First-principles data

Crystal & Symmetry & System & experiment & Method & Remark & Result \\
\hline
β-caesium sulphate & - & - & - & DFT-PBE & the highest polar mode's & zone-center transverse-optic mode frequency ω$_{TO}$ 1075 cm-1 \\
wolfram & Im-3m, no. 229 & - & C44 = 151 GPa (bcc, single crystal, 298 K) & DFT-r2SCAN & - & C$_{33}$ 557 GPa; C$_{44}$ 153 GPa; C$_{66}$ 153 GPa \\
CdI2-type titanium(II) chloride & - & - & formation enthalpy = -515.47 kJ/mol (single crystal, 298.15 K, reaction calorimetry) & HSE06+D3 & it relaxed far from the starting structure & ΔH$_f$ -1.8 eV per atom \\
strontium monoaluminate & P2$_1$, no. 4 & using the r²SCAN-relaxed structure & band gap = 6.5 eV & mTASK & - & calculated band gap E$_g$ 7.6 eV \\
rock-salt LiBr & Fm-3m & - & zone-centre TO phonon = 170.9 cm⁻¹ (300 K) & RPBE & - & zone-center transverse-optic mode frequency ω$_{TO}$ 105 cm-1 \\
manganese tetraboride & P2$_1$/c, no. 14 & - & - & AM05 & - & polycrystalline shear modulus G 252 GPa; polycrystalline Young's modulus E 588 GPa; effective isotropic Poisson ratio 0.166; C$_{11}$ 556 GPa; C$_{12}$ 96.0 GPa; C$_{13}$ 115 GPa \\
ScOs$_2$ & P6$_3$/mmc, no. 194 & - & a = 5.188, c = 8.505 Å (MgZn2 type (C14)) & DFT-HSE06 & - & lattice parameter a 5.153 Å; c-axis length 8.506 Å \\
tetragonal trizinc diphosphide & - & using the r²SCAN-relaxed structure & band gap = 1.51 eV (300 K) & G0W0@r2SCAN, plus r2SCAN's shift by spin-orbit coupling & - & calculated band gap E$_g$ 1.2 eV \\
HfGeO4 & I41/a & - & - & RPBE & - & ΔH$_f$ -2.3 eV per atom \\
Cs$_2$CdGe$_3$Se$_8$ & P2$_1$2$_1$2$_1$, no. 19 & - & - & SCAN & - & ΔH$_f$ -0.7 eV per atom \\
ScCu$_2$ & I4/mmm, no. 139 & - & - & rVV10 & - & lattice parameter a 3.321 Å; c-axis length 8.368 Å \\
ferberite (ferrous tungstate) & P2/c, no. 13 & - & a = 4.742, b = 5.716, c = 4.971 Å (single crystal, 300 K, single-crystal XRD, on the paper's own axes) & BLYP & - & lattice parameter a 4.773 Å; cell parameter along the b axis 5.803 Å; c-axis length 5.041 Å; unit-cell angle β 89.45 deg \\
CeVO4 & I41/amd & - & band gap = 1.8 eV (powder, diffuse reflectance) & optB86b-vdW & - & calculated band gap E$_g$ 0.0 eV \\
zero-dimensional perovskite tetracesium lead hexabromide & - & - & volume = 42.84 Å³/atom (diffraction) & BLYP & - & cell volume per atom 49 Å³/atom \\
C14 NbMn$_2$ & - & - & a = 4.87, c = 7.96 Å (MgZn2 type (C14)) & DFT-PBEsol & - & lattice parameter a 4.755 Å; c-axis length 7.794 Å \\
cubic perovskite potassium trifluorocobaltate(II) & - & - & volume = 13.49 Å³/atom (diffraction) & B3LYP & - & cell volume per atom 14 Å³/atom \\